Crystal; Space group; Case; Theory; Remark; Result; experiment
Ta2O5; I4/mmm; -; DFT (LDA); -; calculated energy band gap 1.6 eV; Ta2O5 (phase not stated): band gap = 4.0 eV (n-type)
TiGe2N4; R3m; -; mBJ; -; calculated minimum vertical band gap 2.343 eV; -
Ni2YB2C; I4/mmm; uniaxial strain ε = -3% along [001]; DFT-PBE; -; "density of states within about 0.2 eV of the Fermi energy 0.415 states/eV per atom; E_strain 4.973 meV per atom; σ (uniaxial, tension positive) -4.806 GPa"; -
Pt4S5Te2Se; -; sheet; HSE03; -; calculated energy band gap 1.4 eV; -
Sn5C3Ge2; Imm2; -; DFT (r2SCAN); doubtful; density of states within about 0.2 eV of the Fermi energy 0.049 states/eV per atom; -
Ge2SiN4; Cc; uniaxial strain ε = -1% along [010]; DFT (r2SCAN); -; ε_s 10; -
Zn3CdS3Se; Cm; +0.8% isotropic strain within the (001) plane; DFT (r2SCAN); without LO-TO splitting; highest Γ-point phonon frequency 320 1/cm; -
Ru4GeSi3; R3; -; DFT-PBE; -; cell volume per atom 14 A^3/atom; -
Ru2Pb3S7; C2/m; at 1 gigapascals; DFT-PBE; -; density of states within about 0.4 eV of the Fermi energy 0.493 states/eV per atom; -
Ni2GeSi; Pmc2_1; -3% isotropic strain within the (001) plane; DFT-PBEsol; -; "electronic density of states at the Fermi level N(E_F) 0.261 states/eV per atom; E_strain 13.74 meV per atom; ⟨σ_∥⟩ (tension positive) -6.082 GPa"; -
Bi2Sn2Se5; Cm; -; hybrid DFT (HSE06); doubtful: the gap is so narrow that the bands may be crossed or inverted; calculated minimum vertical band gap 0.246 eV; -
In2SiS; R3m; -; r2SCAN+SOC; doubtful: it includes the strain energy of another functional's geometry; enthalpy of formation -0.2 eV/atom; -
ZrS3; P21/m; +2% biaxial strain in the (001) plane; r2SCAN+D3(BJ); -; "longest S bond length in the first coordination shell 2.764 Å; (001) out-of-plane strain -1.191 %"; -
Mg2Hg3STe4; Cm; -; DFT-PBE; -; average of the 4 shortest interatomic distances from the Hg site 2.826 Å; -
Zn2SSe; P3m1; uniaxial strain ε = +1% along [11-20]; SevenNet-0 (machine-learned potential); -; "E_strain 0.470 meV per atom; σ (uniaxial, tension positive) 0.685 GPa"; -
NbPb2ScO6; Amm2; -; HSEsol; -; calculated energy band gap 3.8 eV; NbPb2ScO6 (alloy, Pm-3m): band gap = 3.2 eV (optical absorption edge)
Ga2TeSe; P3m1; -; MACE-MPA-0+D3(BJ) (machine-learned potential); -; lowest ω_opt(Γ) (< 0 if imaginary) 22.55 1/cm; -
NbLaBa2O6; Fm-3m; -; DFT-PBE; -; calculated minimum vertical band gap 3.087 eV; -
Ni6PtFe; P4/mmm; -; DFT-PBE; -; net magnetization 0.9 μB per atom; -
wurtzite MgTe; P6_3mc; uniaxial strain ε = +2.4% along [0001]; DFT-PBE; -; "lowest ω_opt(Γ) (< 0 if imaginary) 40.38 1/cm; one-third of the trace of the high-frequency dielectric tensor 5.547; zero-frequency electronic refractive index (directional average) 2.355; refractive index difference n_e − n_o 0.030"; -
MoWO4; P-6m2; -; r2SCAN+rVV10; -; "second-order elastic constant C13 14.39 GPa; second-order elastic constant C33 65.73 GPa; second-order elastic constant C44 15.10 GPa; polycrystalline Poisson's ratio ν (Hill average) 0.263"; -
ilmenite TiFeO3; R-3; -2.4% biaxial strain in the (0001) plane; DFT (LDA); -; calculated energy band gap 0.0 eV; -
B2 AlCo; Pm-3m; +2.25% [001] uniaxial strain, lateral dimensions fixed; PW91; -; density of states within about 0.2 eV of the Fermi energy 0.436 states/eV per atom; -
ZnTe; P6_3mc; -; PET-MAD-S 1.6 (machine-learned potential); -; cell volume per atom 29 A^3/atom; ZnTe (F-43m): volume = 28.22 Å³/atom (diffraction)
L21 InMnNi2; -; -; DFT-PBE; -; cell volume per atom 14 A^3/atom; volume = 13.96 Å³/atom (diffraction)
B1 PbS; -; -; DFT (LDA); -; cell volume per atom 24 A^3/atom; volume = 25.91 Å³/atom (150 K, diffraction)
V2ZrCo2; I4/mmm; -; PET-OMat-S (machine-learned potential); -; bulk modulus K 155 GPa; -
YTeI; -; sheet, on the lattice of BiTeI; PW91; -; calculated minimum vertical band gap 2.592 eV; -
C15 PbAu2; -; -0.8% isotropic strain within the (001) plane; DFT (r2SCAN); doubtful: the k-mesh, or the interpolation on it, may be too coarse; cell volume per atom 22 A^3/atom; unstrained PbAu2 (Fd-3m): volume = 20.75 Å³/atom (diffraction)
Sn3SO6; P2_1/m; -; rev-vdW-DF2; -; calculated minimum vertical band gap 2.387 eV; -
AlCoCr2; F-43m; -; PW91; doubtful; "density of states within about 0.2 eV of the Fermi energy 0.842 states/eV per atom; mean magnitude of the group velocity on the Fermi surface 1.617 10⁵ m/s"; -
ScInCu2O4; P2/m; -; DFT-PBEsol; -; "lowest ω_opt(Γ) (< 0 if imaginary) 39.59 1/cm; one-third of the trace of the high-frequency dielectric tensor 5.727; zero-frequency electronic refractive index (directional average) 2.393"; -